formula, space group, experiment, theory, volume [Å³/atom]
tetragonal C1 Nb1 W1, "P4/nmm, tetragonal", -, DFT (r2SCAN), 13.1
trigonal Cs1 O4 Sr1 V1, "P3, trigonal", -, DFT-PBE, 19.4
hexagonal B1 Ba1 F2 Ga1 O3, "P6_3/m, hexagonal", volume = 12.54 Å³/atom (diffraction), DFT (r2SCAN), 12.4
monoclinic Br2 Ge3 La3, "C2/m, monoclinic", volume = 27.17 Å³/atom (diffraction), DFT-PBE, 27.9
HoHg2, P-62m, HoHg2 (P6/mmm): volume = 23.07 Å³/atom (diffraction), DFT-PBEsol, 22.7
triclinic Br6 Pd1 Se2, "P-1, triclinic", -, r²SCAN+rVV10, 30.1
tetragonal Cu1 H2 Zr2, "I4/mmm, tetragonal", -, rev-vdW-DF2, 12.4
tetragonal As4 Co4 K1 Na1, "P4/mmm, tetragonal", -, DFT (r2SCAN), 18.0
Y2RuGa6, Fm-3m, -, rev-vdW-DF2, 18.5
Li3BeH5, P-43m, -, DFT (r2SCAN), 8.2
hexagonal O1 S1 Sr1 Zn1, "P6_3mc, hexagonal", -, r²SCANh, 19.1
monoclinic P2 Ru1 Ti1, "P2_1/m, monoclinic", -, r²SCAN+rVV10, 14.5
tetragonal Ag2 Ca1 O2, "I4_1/amd, tetragonal", -, DFT (r2SCAN), 15.3
triclinic Cr1 O6 Sc1 Ti2, "P1, triclinic", -, r²SCAN+U, 10.7
BOF, Pmn21, -, r²SCAN+D4, 8.7
tetragonal Al2 Cu1 N4 P1, "I-42m, tetragonal", -, r²SCANh, 9.9